Computed values

We ran GW (G0W0@PBE) on 1T-SnSe$_{2}$ (P$\bar{3}$m1) (uniaxial strain ε = -0.75% along [0001]) and found that its computed lowest direct bandgap is 1.224 eV. In experiments on unstrained SnSe2 (CdI2 type, P-3m1), the smallest direct gap is 1.97 eV (single crystal, 77 K, allowed direct transitions, optical absorption edge). When Zn2SSe (Cm) is calculated with PBE, the computed lowest direct bandgap is 1.718 eV. We ran HSE06 on an isolated sheet of ScAsSe$_{2}$Te (with the lattice vectors of ScSbSe$_{2}$Te) (remark: doubtful: the step to a band edge, which was taken from another method's bands, may not hold here) and found that its computed lowest direct bandgap is 1.817 eV. When 4H-SiC (P63mc) (-0.8% biaxial strain in the (0001) plane) is calculated with GLLB-SC, the computed lowest direct bandgap is 4.683 eV. Experiment gives unstrained SiC (cubic, F-43m) a smallest direct gap of 6.0 eV (300 K). When Ba$_{2}$ZrPbO$_{6}$ (Fm$\bar{3}$m) ((111)-plane biaxial strain: +2%) is calculated with TPSS, the computed lowest direct bandgap is 2.052 eV. We ran HSE06@PBE on Ba$_{2}$InTaO$_{6}$ (Fm$\bar{3}$m) and found that its computed lowest direct bandgap is 6.167 eV. When Li2CdZnP2 (R3m) (-1.5% uniaxial strain along [1-100]) is calculated with PBEsol, the computed lowest direct bandgap is 0.756 eV. We ran PBE0 on cubic BaZrO$_{3}$ (Pm$\bar{3}$m) and found that its computed lowest direct bandgap is 5.719 eV. Measurements on it find a smallest direct gap of 4.89 eV (cubic perovskite, UV-visible transmittance).